DFT results

formula & symmetry & system & lab value & method & remark & result \\
\hline
lead strontium niobium oxide PbSrNb$_{2}$O$_{6}$ & P4/mmm & - & - & PBE+rVV10L & - & near-Fermi-level density of states (DOS, window half-width ≈ 0.2 eV) 0.315 states/eV per atom \\
indium(III) nitride (InN) & F$\bar{4}$3m & - & InN (P63mc): Vickers hardness 11.2 GPa & r²SCAN & - & polycrystalline shear modulus in the Voigt-Reuss-Hill approximation 55.08 GPa; Hill Young's modulus E$_{H}$ 146.1 GPa; E − E$_{WZ}$ 13.05 meV atom⁻¹; Poisson's ratio (Voigt–Reuss–Hill average) 0.326; H$_{V}$ (empirical estimate) 8.317 GPa; v$_{L}$ (polycrystal) 5.579 km s⁻¹ \\
MgCuGaAl$_{3}$O$_{8}$ & R3m & - & - & GGA-PBEsol & - & net magnetic moment μ 0.07 μB/atom \\
vanadium tantalum oxide VTaO$_{4}$ & Cmmm & lattice parameters set to CrTaO$_{4}$ values & - & GGA-PBE & - & net magnetic moment μ 0.33 μB/atom \\
Hf2CuAl3 & Cm & -3% biaxial strain in the (001) plane, other dimensions held & - & GGA-PBE & - & near-Fermi-level density of states (DOS, window half-width ≈ 0.2 eV) 0.364 states/eV per atom \\
NaCl-type cerium monosulfide & - & lattice parameters set to LaS values & unstrained CeS (Fm-3m): ordered moment 0.57 μB (for Ce, at a low temperature) & WC & - & average band velocity magnitude at E$_{F}$ 1.162 10⁵ m/s; highest spin magnetic moment among all atomic sites 0.708 Bohr magnetons \\
Ce-Ir compound CeIr$_{5}$ & P6/mmm & - & - & MACE-MPA-0 (machine-learned potential) & without LO-TO splitting & highest optical phonon frequency at Γ 189 cm-1 \\
P2OSe2 & P4/nmm & on the lattice of As2OSe2 & - & PBE+D3(BJ) & doubtful & near-Fermi-level density of states (DOS, window half-width ≈ 0.2 eV) 0.095 states/eV per atom \\
wurtzite GaP & P63mc & +0.8% uniaxial strain along [11-20] & - & GGA-PBEsol & - & avg. transverse strain ε$_{T}$ -0.174 % \\
BaCaNI & Pmm2 & under 2 GPa & - & GGA-PBEsol & - & atomic volume 30.6 Å3/atom \\
alpha-silicon nitride & - & +2.4% (11$\bar{2}$0) biaxial strain & unstrained Si3N4 (P31c): volume 10.49 Å³/atom (diffraction) & PET-MAD-S 1.6+D3(BJ) (machine-learned potential) & - & atomic volume 10.7 Å3/atom \\
ordered Ge$_{0.375}$Si$_{0.625}$ & Cm & - & - & GGA-PBEsol & - & atomic volume 21.0 Å3/atom \\
stannous oxide (SnO) & - & free-standing 2D crystal, uniaxial strain of +4.8% parallel to the shortest primitive vector & - & PET-OMAD-S (machine-learned potential) & - & wavenumber of the lowest-lying optical phonon at the Brillouin zone centre (negative if imaginary) 106.7 cm-1 \\
gold lithium telluride AuLiTe$_{4}$ & P2/c & - & - & PET-MAD-S 1.6 (machine-learned potential) & - & atomic volume 29.9 Å3/atom \\
gold aluminum chloride AuAlCl$_{4}$ & R$\bar{3}$m & - & - & r²SCAN & doubtful: it includes the strain energy of another functional's geometry & formation enthalpy -0.60 eV/atom \\
titania (TiO$_{2}$) & P4$_{2}$/nmc & under 16 GPa & TiO2 (P42/mnm) at ambient pressure: volume 10.38 Å³/atom (diffraction) & GFN1-xTB (tight binding) & doubtful: it relaxed to a cell whose proportions differ from the given one's by over 8% & atomic volume 8.5 Å3/atom \\